Formula; Symmetry; Case; Theory; Remark; Result; measured
TaMo₂PtSe₈; #10; -; DFT-HSE06; -; computed band gap 0.0 eV; -
Ti3Mo3CN2; P31m; -; r2SCAN+D3(BJ)-ATM; -; density of states within about 0.2 eV of the Fermi level 0.388 states/eV per atom; -
In₂B₆N₅P₃; #156; -; DFT-r2SCAN; -; computed band gap 0.0 eV; -
SnS; Imm2; -; DFT-HSE06; doubtful; computed band gap 0.3 eV; SnS (orthorhombic, Pnma): band gap = 1.07 eV (ceramic)
Y3Cu3AlIn2; Amm2; Amm2 order with 33% unlike pairs; BEEF-vdW; -; density of states within about 0.4 eV of the Fermi level 0.553 states/eV per atom; -
Be₅Fe; #216; uniaxial strain ε = -1.5% along [001]; PET-OMat-S (machine-learned potential); -; volume 8 Å³/atom; -
Ta2MoO8; Cmmm; -; PET-OMAD-S (machine-learned potential); without LO-TO splitting; highest zone-center phonon 936 cm-1; -
AgMnTiS₄; #74; +1.5% (001) biaxial strain; MACE-MPA-0 (machine-learned potential); -; "energy relative to the unstrained cell 1.674 meV/atom; mean in-plane stress, positive in tension 0.881 GPa"; -
W2MoS2Se2Te2; P3m1; -; r2SCAN+D3(BJ); -; formation energy -0.6 eV/atom; -
InAuSb; #216; -; DFT-PBEsol; -; lowest optical phonon at the zone centre (negative if imaginary) 93.25 cm⁻¹; -
tetragonal BiFeO₃; -; -; r2SCAN0; -; "onset of strong absorption (10 per μm) 5.424 eV; reflectance at 589 nm 14.80 %; refractive index at 589 nm 2.250; extinction coefficient at 589 nm 0.000; refractive index at 193 nm 2.677; extinction coefficient at 193 nm 0.793"; BiFeO3 (R3c): refractive index = 2.91 (at 1550 nm, 298 K, polycrystalline film, graded-index model, spectroscopic ellipsometry)
Ca₂Ti₂O₅; #123; -; DFT-PBEsol; -; volume 12 Å³/atom; -
Hf₄Fe₃Ir; #123; -; DFT-r2SCAN; -; formation energy -0.4 eV/atom; -
CdI2-type SiS2; P-3m1; -; B1WC; -; computed band gap 2.3 eV; -
Sr₂Zn₃Al₅; #115; -1.5% (110) biaxial strain; r2SCAN-L; -; volume 20 Å³/atom; -
Ti₄Mo₃; #139; constrained to the V₄Mo₃ lattice; DFT-PBEsol; -; computed band gap 0.0 eV; -